Simulation summary

CsLiTeCl6 (P312) was studied in SevenNet-0 (machine-learned potential) (remark: without LO-TO splitting), where its highest zone-center phonon equals 267 cm-1.

Within TASK, silver-site chromium (Cr_Ag) in delafossite AgAlO2 (R-3m, rhombohedral) (25% Cr doping) is found to have a net spin moment of the cell of 5 μB and a largest spin moment on one atom of 3.802 μB.

A neutral interstitial oxygen atom (O_i) in F4KMn (P21/c, monoclinic) (pure-element reservoirs, 24-atom supercell) was studied in r2SCAN meta-GGA, where its formation energy equals 2.59 eV.

Within PBEsol+DMFT, Ni substituting for Hf in Hf2Si (I4/mcm) (6.25% Ni) is found to have a largest lasting moment of a d shell in the paramagnet of 0.108 μB and a largest instantaneous moment of a d shell of 1.061 μB.

Within r2SCAN+SOC, a (100) slab of GaMgPd2Sr (I-4m2, tetragonal) (4.2 Å thick film) is found to have a surface energy of 0.89 J/m2.

Within HSE06 hybrid DFT, the (010) surface of SrScAgSeTe2 (Cmcm) (14.1 Å film) is found to have a computed smallest direct gap of 1.399 eV.

Titanium-site aluminum (Al_Ti) in tistarite (O3Ti2) (on 1 of 16 sublattice sites) was studied in DFT (PBEsol), where its substitution energy equals 0.46 eV.

Within optB88-vdW, a (100) slab of BaI4 (P-1, triclinic) (5.7 Å thick film) (remark: doubtful: it includes the strain energy of another functional's geometry) is found to have a surface energy of 0.27 J/m2.

A neutral N vacancy in Mg3AuN (Pm-3m) (40-atom cell) was studied in HISS (remark: doubtful), where its density of states within about 0.4 eV of the Fermi level equals 0.282 states/eV per atom.

Within N12, Sb6Sc5Zr (C2/m, monoclinic) is found to have a density of states within about 0.4 eV of the Fermi level of 0.332 states/eV per atom.

A (111) slab of fcc Co (8.0 Å thick film) was studied in HSE06 hybrid DFT (remark: doubtful: it includes the strain energy of another functional's geometry), where its surface energy equals 2.32 J/m2. Measurements on Co (Fm-3m) find a mean surface energy of 2.282 J/m² (high temperature, near melting point).

Within r2SCAN meta-GGA, Ag4S2Se3Te (Cm, monoclinic) is found to have a volume of 24.4 Å³/atom.

Within DFT-LDA, AsCaO8PSr2 (R3m, rhombohedral) (remark: doubtful: it includes the strain energy of another functional's geometry) is found to have a formation energy of -2.86 eV/atom.

A neutral titanium antisite on the iridium site (Ti_Ir) in Co2Ir2TiZn2Zr (P-4m2, tetragonal) (pure-element reservoirs, 32-atom supercell) was studied in r2SCAN meta-GGA, where its formation energy equals 1.97 eV.

Within HISS, carbon-site silicon (Si_C) (next to 6 Nb) in C2MoNb2Ta (P3m1, trigonal) (on 1 of 8 sublattice sites) is found to have a density of states within about 0.4 eV of the Fermi level of 0.286 states/eV per atom.

Within DD-r2SCANH, GaInS4Sr (I222, orthorhombic) is found to have a computed band gap of 4.35 eV.

Within r2SCAN+SOC, tantalum-site lanthanum (La_Ta) in MoNTa (P4/nmm, tetragonal) (on 1 of 8 sublattice sites) is found to have a density of states within about 0.4 eV of the Fermi level of 0.261 states/eV per atom.

Within DFT-LDA, a slab cut parallel to the (11-20) plane of CTa2 (≈8 Å thick, Ta → Sc substitution at the outermost Ta sites) is found to have a work function of 3.07 eV.

A nanosheet of Ag2CdP2S6 (C2/c, monoclinic) (1-layer slab) was studied in HSE03, where its computed smallest direct gap equals 2.969 eV. In experiments on bulk Ag2CdP2S6 (C2/c), the band gap is 2.49 eV (298 K, diffuse reflectance).

Selenium-site bromine (Br_Se) (site 3 of 4) in Cd2SSe2Zn (Pm, monoclinic) (on 1 of 8 sublattice sites) was studied in r2SCAN meta-GGA, where its substitution energy equals 0.96 eV.

Within DFT (PBEsol), a (110) slab of ordered Hf0.2Zr0.8Zn (P4/mmm, tetragonal) (9.3 Å thick film) is found to have a surface energy of 1.92 J/m2.

Bi substituting for Sb in Ba2ScSbO6 (Fm-3m) (1 in 4) was studied in HSE06 hybrid DFT, where its computed widest gap near the Fermi level equals 3.476 eV and its computed gap between filled and empty levels equals 3.476 eV. Measurements on undoped Ba2ScSbO6 (Fm-3m) find a band gap of 4.2 eV (powder, diffuse reflectance).

A (001) slab of Al8FeRh2 (Immm, orthorhombic) (16.0 Å thick film) was studied in HSE06 hybrid DFT (remark: not the ground state), where its work function equals 4.62 eV.

A (010) slab of MoNb2W2 (Fmm2, orthorhombic) (6.8 Å thick film) was studied in DFT-LDA (remark: doubtful: it includes the strain energy of another functional's geometry), where its surface energy equals 3.37 J/m2.